Calculated properties

formula, symmetry, system, observed, functional, remark, result
Ti3Nb3Al2C4, P3m1, -, -, LDA (VWN), -, N(E) within ~0.4 eV of E_F 0.363 states/eV per atom
Nb4SSe7, No. 156, "biaxial ε_∥ = -2%, (0001) plane", -, PBE+D3(BJ), doubtful, N(E) within ~0.4 eV of E_F 0.680 states/eV per atom
Ir5Sn7, No. 107, "biaxial ε_∥ = -3%, (001) plane", -, DFT-PBE, doubtful, N(E) within ~0.4 eV of E_F 0.334 states/eV per atom
LaGdB12, No. 225, -, -, DFT-PBEsol, -, N(E) within ~0.4 eV of E_F 0.364 states/eV per atom; spin polarization ratio near the Fermi energy -68.57 %; highest spin moment of any atom 6.620 μ_B
β-Ta, No. 136, -, -, DFT-PBE, -, N(E) within ~0.4 eV of E_F 0.856 states/eV per atom
Mo2VReS8, No. 187, "+2% (0001) biaxial strain, out-of-plane dimension fixed", -, PBE+D3(BJ), -, N(E) within ~0.4 eV of E_F 0.335 states/eV per atom; highest spin moment of any atom 0.622 μ_B; energy relative to the unstrained structure 8.271 meV atom⁻¹; mean in-plane normal stress in the tension-positive convention 4.098 GPa
NbSn2, No. 70, uniaxial [001] strain of +1.2%, -, DFT-r2SCAN, -, N(E) within ~0.4 eV of E_F 0.485 states/eV per atom
HfTiV2O8, No. 44, "biaxial ε_∥ = +0.8%, (001) plane", -, LAK, -, N(E) within ~0.4 eV of E_F 0.305 states/eV per atom; spin polarization ratio near the Fermi energy 99.98 %; highest spin moment of any atom 1.086 μ_B
mu-Mo6Co7, -, "biaxial ε_∥ = +0.8%, (0001) plane", -, DFT-PBEsol, -, N(E) within ~0.4 eV of E_F 1.187 states/eV per atom; spin polarization ratio near the Fermi energy -5.52 %; highest spin moment of any atom 1.025 μ_B; energy relative to the unstrained structure 2.619 meV atom⁻¹; mean in-plane normal stress in the tension-positive convention 4.534 GPa
NbMo2TaS8, P-6m2, -, -, r2SCAN+D3(BJ), doubtful, N(E) within ~0.4 eV of E_F 0.329 states/eV per atom
CaPb9Co2, P6/mmm, on the lattice of CaMg9Co2, -, DFT-PBEsol, -, N(E) within ~0.4 eV of E_F 0.654 states/eV per atom
Au4Ga4SSe7, No. 156, external pressure of 2 GPa, -, PBE+D3, -, N(E) within ~0.4 eV of E_F 0.490 states/eV per atom
Ti2WMoTe8, No. 187, -, -, rev-vdW-DF2, -, N(E) within ~0.4 eV of E_F 0.422 states/eV per atom
Fe9PtPdNi, No. 38, -, -, DFT-PBEsol, -, N(E) within ~0.4 eV of E_F 1.179 states/eV per atom; spin polarization ratio near the Fermi energy -36.02 %; highest spin moment of any atom 2.607 μ_B
SrPbRu2O6, No. 51, "Pmma ordering, 33% unlike pairs", -, DFT-PBEsol, -, N(E) within ~0.4 eV of E_F 0.581 states/eV per atom; spin polarization ratio near the Fermi energy -23.83 %; highest spin moment of any atom 1.128 μ_B
cubic sodium tungsten bronze Na3W4O12, No. 229, -, -, DFT-r2SCAN, -, N(E) within ~0.4 eV of E_F 0.172 states/eV per atom
GeS2, No. 205, -, "GeS2 (amorphous): shear modulus = 6.06 GPa (glass, listed for glass transition range), Young's modulus = 20 GPa", vdW-DF-cx, -, N(E) within ~0.4 eV of E_F 0.488 states/eV per atom; Hill shear modulus 16.26 GPa; E_Hill 45.59 GPa; E − E(I-42d) 249.8 meV atom⁻¹; ν_VRH 0.402
FeSn2, No. 69, "uniaxial [001] strain of +2%, laterally clamped", "unstrained FeSn2 (I4/mcm): ordered moment = 1.7 μB (for Fe, 5 K, magnetic structure in MAGNDATA)", DFT-PBE, -, N(E) within ~0.4 eV of E_F 0.592 states/eV per atom; highest spin moment of any atom 1.938 μ_B; energy relative to the unstrained structure 4.122 meV atom⁻¹; stress along the uniaxial loading direction (positive for tension) 3.305 GPa
HfMo2N3, P-6m2, -2.4% biaxial strain in the (0001) plane, -, DFT-PBEsol, -, N(E) within ~0.4 eV of E_F 0.375 states/eV per atom; energy relative to the unstrained structure 24.61 meV atom⁻¹; mean in-plane normal stress in the tension-positive convention -16.27 GPa
SnMoS2Se2, No. 156, "biaxial ε_∥ = +0.75%, (0001) plane", -, DFT (LDA), -, N(E) within ~0.4 eV of E_F 0.217 states/eV per atom
HfZr3Ti2N6, No. 8, "biaxial ε_∥ = +1%, (001) plane", -, RPBE, -, N(E) within ~0.4 eV of E_F 0.381 states/eV per atom
AgCdC12, No. 191, -, -, DFT-PBE, -, N(E) within ~0.4 eV of E_F 0.083 states/eV per atom
alpha-Na2IrO3, -, "-4.5% (001) biaxial strain, out-of-plane dimension fixed", "Na2IrO3 (C2/m): ordered moment = 0.22 μB (for Ir, at a low temperature, by neutron diffraction, on a single crystal)", DFT-PBE, -, N(E) within ~0.4 eV of E_F 0.473 states/eV per atom; spin polarization ratio near the Fermi energy -45.67 %; highest spin moment of any atom 0.640 μ_B; mean in-plane normal stress in the tension-positive convention -11.87 GPa
NbMo2ReS8, No. 187, -, -, PBE+D3(BJ), -, N(E) within ~0.4 eV of E_F 0.397 states/eV per atom; spin polarization ratio near the Fermi energy 8.94 %; highest spin moment of any atom 0.335 μ_B